DFT results

- Cu3Au-type HfIr3: MACE-MPA-0 (machine-learned potential) volume per atom 15.7 Å3/atom [experimental value: volume = 15.13 Å³/atom (diffraction)]
- PbHCl in P4/nmm, on the lattice of PbFCl: DFT (r2SCAN) theoretical energy gap 2.17 eV
- BaAlGeH in P3m1: DFT-PBEsol C44 43.63 GPa, Hill-averaged Poisson ratio 0.188, speed of sound (longitudinal, polycrystalline) 4.669 km/s, vt (polycrystal) 2.895 km/s, Debye temperature (elastic) 346.4 K
- wurtzite ZnS in P63mc, started as wurtzite: DFT (LDA) ΔE relative to the ZB phase 3.34 meV atom⁻¹
- AlN3Sc2 in I4/mmm, under uniaxial strain of +4.5% in the [001] direction: revPBE direction-averaged hole mass mh (harmonic mean) 0.334 m0, strain energy per atom 15.60 meV atom⁻¹, applied uniaxial stress (σ > 0 for tension) 9.579 GPa
- AlB2-type B2Sc, at p = 10 GPa: PET-OMAD-S (machine-learned potential) compression modulus 210 GPa [experimental value: B2Sc (P6/mmm): bulk modulus = 196 GPa (powder, high-pressure X-ray diffraction)]
- NaS2Y in R-3m, at p = 2 GPa: PET-OMAD-S (machine-learned potential) C44 29.59 GPa, Hill-averaged Poisson ratio 0.261, speed of sound (longitudinal, polycrystalline) 5.372 km/s, vt (polycrystal) 3.054 km/s, Debye temperature (elastic) 364.6 K
- CuIn2Rh in P4/mmm: DFT-PBEsol compression modulus 132 GPa
- V in Im-3m, -1% isotropic strain within the (001) plane: DFT (r2SCAN) resistivity–mean free path product in the basal plane 3.470 10⁻¹⁶ Ω m², ρ0λ along c 3.510 10⁻¹⁶ Ω m², strain energy per atom 1.939 meV atom⁻¹, average of the two in-plane principal stresses (tension taken as positive) -2.418 GPa
- zinc-blende BP, under uniaxial strain of +2.4% in the [001] direction: PBEsol on HSE06 bands + spin-orbit coupling spherically averaged electron mobility μn (300 K) 1692 cm²/(V s), μe along the stress axis at 300 K 2374 cm²/(V s), average electron mobility perpendicular to the stress at 300 K 1351 cm²/(V s), μp at 300 K (isotropic average) 2050 cm²/(V s), μh along the stress axis at 300 K 2585 cm²/(V s), mean transverse hole mobility μh (⊥ loading axis, T = 300 K) 1782 cm²/(V s) [experimental value: unstrained BP (F-43m): electron mobility = 120 cm²/(V s) (300 K, drift mobility, purest material); unstrained BP (sphalerite, low-temperature, F-43m): hole mobility = 70 cm²/(V s) (298 K)]
- AlBPSb in P3m1: DFT (r2SCAN) C13 30.69 GPa, C33 233.8 GPa, C44 46.86 GPa, Hill-averaged Poisson ratio 0.219, empirical-model Hv 9.679 GPa, speed of sound (longitudinal, polycrystalline) 6.630 km/s
- rhombohedral AlLaO3, +0.5% isotropic strain within the (0001) plane: DFT-PBEsol (remark: without LO-TO splitting) highest optical phonon frequency at Γ 744 cm^-1